How well do first-principles methods describe Sn2(SO4)F2·H2O (P21/c)?

Volume. Calculations give 13.01 Å³/atom with r²SCAN+rVV10. Measurements give 13.54 Å³/atom (diffraction).